Simulation summary

WMoS4 (space group C2/m), sheet, 1 layer
functional: optB86b-vdW
remark: doubtful: it includes the strain energy of another functional's geometry
E_form: -0.95 eV/atom

NbWSe4 (space group Pmmn)
functional: LDA
remark: doubtful: it includes the strain energy of another functional's geometry
E_form: -0.74 eV/atom

GaAl5Sb3As3 (space group Pm)
functional: GGA-PBE
remark: doubtful: it includes the strain energy of another functional's geometry
E_form: -0.30 eV/atom

NiAg (space group P-6m2)
functional: LDA
remark: doubtful: it includes the strain energy of another functional's geometry
E_form: 0.32 eV/atom

TiVO4 (space group Cm)
functional: GGA-PBE
E_form: -2.69 eV/atom

Ti7C2N5 (space group C2/m)
functional: GGA-PBE
remark: doubtful: it includes the strain energy of another functional's geometry
E_form: -1.52 eV/atom

Pt3Ge2 (space group Cmcm)
functional: PET-OMat-S (machine-learned potential)
E_form: -0.43 eV/atom

In2AlP3 (space group Imm2)
functional: PW91
remark: doubtful: it includes the strain energy of another functional's geometry
E_form: -0.38 eV/atom

Cd2Mg3ZnO6 (space group Cm)
functional: RPBE
E_form: -1.81 eV/atom

Nb6AlIn (space group Pm-3)
functional: MACE-MPA-0 (machine-learned potential)
E_form: -0.11 eV/atom

Co2NiPtSi8 (space group P2/m)
functional: GGA-PBE
E_form: -0.44 eV/atom

Hf2ZrS4Te2 (space group C2/m), sheet, 1 layer
functional: MACE-MPA-0 (machine-learned potential)
remark: doubtful: it includes the strain energy of another functional's geometry
E_form: -1.32 eV/atom

GeSb2Se2Te2 (space group R3m), sheet, 1 layer
functional: LDA
E_form: -0.11 eV/atom

Na6ZnGe2 (space group C2/m)
functional: r²SCAN+D3(BJ)
remark: doubtful: it includes the strain energy of another functional's geometry
E_form: -0.17 eV/atom

Bi4Se3S3 (space group P2/m)
functional: PBE+D3(BJ)
E_form: -0.43 eV/atom

CuSnAs2 (space group I-42d)
functional: r²SCAN
remark: doubtful: it includes the strain energy of another functional's geometry
E_form: -0.04 eV/atom

Ba2SrTiMoO8 (space group R3m)
functional: GGA-PBE
E_form: -2.77 eV/atom

Hf3Zr2TiC3N3 (space group P31m)
functional: rev-vdW-DF2
remark: doubtful: it includes the strain energy of another functional's geometry
E_form: -1.40 eV/atom

TiSi (space group Cmmm)
functional: RPBE
remark: doubtful: it includes the strain energy of another functional's geometry
E_form: -0.49 eV/atom
measured: TiSi (Pnma): formation enthalpy = -143 kJ/mol (mass spectrometry)

In2O3 (space group C2/m)
functional: r²SCAN
E_form: -1.79 eV/atom
measured: In2O3 (C-M2O3 type, Ia-3): formation enthalpy = -926 kJ/mol, or -1.92 eV/atom (298 K)

NbWTe3S, sheet
functional: r²SCAN+rVV10
remark: doubtful: it includes the strain energy of another functional's geometry
E_form: -0.38 eV/atom

In3P2As (space group I-4m2)
functional: LAK
remark: doubtful: it includes the strain energy of another functional's geometry
E_form: -0.46 eV/atom

In2GaTe3 (space group P-3m1)
functional: MACE-MPA-0 (machine-learned potential)
E_form: -0.30 eV/atom

HfZrTi2O8 (space group P422)
functional: GGA-PBEsol
E_form: -3.30 eV/atom